Simulation summary

* RuCo3NiAg3 in P1, P1 order with 53% unlike pairs: HSE06 (remark: doubtful: it includes the strain energy of another functional's geometry) heat of formation 0.25 eV atom⁻¹
* α-uranic oxide in P$\bar{3}$m1: LDA+U total energy with respect to the P212121 structure 55.15 meV atom⁻¹
* Al1 B5 N4 P2 in R3, biaxially strained by +0.5% in the (0001) plane: r2SCAN volume per atom 9.0 Å3/atom
* Pb1 Sn2 Ti3 Zr3 in P$\bar{6}$2m: HSE06 volume per atom 20.8 Å3/atom
* Bi2Te3-type indium sesquitelluride, under an applied pressure of 0.5 GPa: HSE06+D3(BJ) volume per atom 28.6 Å3/atom [experiment: In2Te3 (F-43m) at ambient pressure: volume 35.18 Å³/atom (diffraction)]
* Bi1 Sb3 Y4 in Fmmm: LDA DOS within ~0.4 eV of E$_{F}$ 0.151 states/eV per atom
* Ge3 Ta1 Zr4 in I4/mcm: LDA+SOC computed electronic band gap 0.00 eV
* nickel(III) fluoride in Pm$\bar{3}$m, at the lattice parameters of TiF$_{3}$: PBEsol magnetic moment 0.36 μB per atom
* Ti2Au2C in R-3m: r2SCAN bulk modulus K 156 GPa
* Heusler VNi$_{2}$Al: rMS-RPBEl DOS within ~0.2 eV of E$_{F}$ 0.817 states/eV per atom, Fermi velocity averaged over the Fermi surface 2.607 10⁵ m/s
* Cs2KVBr6 in Fm-3m, spins ferromagnetic: PBEsol+SOC highest spin magnetic moment among all atomic sites 1.890 μ_B, largest magnitude of the atomic orbital moment μ$_{L}$ 0.131 μ_B
* A15 Ta$_{3}$Sn, under an applied pressure of 4 GPa: r2SCAN computed electronic band gap 0.00 eV [experiment: Ta3Sn (A15, Pm-3n) at ambient pressure: band gap 0 eV (a metal, no gap)]
* Se6 Ti2 W1 in P$\bar{6}$m2: TM DOS within ~0.2 eV of E$_{F}$ 0.251 states/eV per atom
* Co2 Pt3 in C2/m: EAM (force field) (remark: without LO-TO splitting) highest Γ-point phonon frequency 220 cm^-1
* Cs2 Hf1 Na2 Se4 in C222, at the lattice parameters of Cs$_{2}$Na$_{2}$HfTe$_{4}$: MS2 computed electronic band gap 2.82 eV
* Cu7 In1 in Fm$\bar{3}$m: LAK computed electronic band gap 0.00 eV